DFT results

| Formula | Symmetry | Case | Theory | Remark | Result | expt. |
|---|---|---|---|---|---|---|
| wurtzite cadmium sulphide | P6$_3$mc | - | DFT (PBE) | - | average volume per atom 25.9 Å3/atom | volume 25.12 Å³/atom (diffraction) |
| IrAl3 | C2/m | - | DFT (PBEsol) | - | mean bond length between the Ir site and its 12 nearest neighbours 2.725 angstrom | - |
| gray selenium (Se) | - | - | HSEsol | - | computed direct band gap 1.092 eV | smallest direct gap 1.95 eV (at an unstated temperature) |
| MgZn$_2$O$_3$ | Cm | - | DFT (PBE) | - | shortest Mg–X distance (X in the first shell) 1.978 angstrom; longest Mg–X distance (X = first-shell neighbor) 1.997 angstrom | - |
| CsCl-type LiHg | - | -0.75% [110] uniaxial strain | DFT (PBEsol) | without LO-TO splitting | maximum zone-center phonon frequency (no LO-TO splitting) 283 cm^-1 | - |
| ScCo$_6$InN$_2$ | P4/mmm | - | DFT (PBEsol) | - | average volume per atom 10.9 Å3/atom | - |
| stannite-type Cu$_2$HgSnS$_4$ | - | - | r2SCAN meta-GGA | - | average volume per atom 21.3 Å3/atom | - |
| WMoO$_6$ | P4/mmm | - | SevenNet-l3i5 (machine-learned potential) | - | shear modulus (VRH average) 110.3 GPa; Young's modulus (Voigt–Reuss–Hill average) 280.6 GPa; elastic stiffness c11 553.5 GPa; elastic stiffness c12 34.20 GPa; elastic stiffness c13 33.10 GPa; elastic stiffness c33 541.6 GPa | - |
| HfZrO$_4$ (HZO) | P$\bar{4}$m2 | - | GW (G0W0@PBE) | - | computed band gap 5.92 eV | - |
| In$_2$GaAl$_3$P$_6$ | P$\bar{4}$m2 | -2% biaxial strain parallel to (110) | r2SCAN meta-GGA | doubtful | conduction-band effective mass 0.35 m_e | - |
| HfZrTi2O8 | Pm | +2% uniaxial strain along [001] | DFT (PBEsol) | - | E$_{strain}$ 0.926 meV per atom; applied uniaxial stress (σ > 0 for tension) 0.853 GPa | - |
| Ba$_2$TiVO$_6$ | P4/mmm | - | DFT-LDA | - | magnetic moment 0.06 μB per atom | - |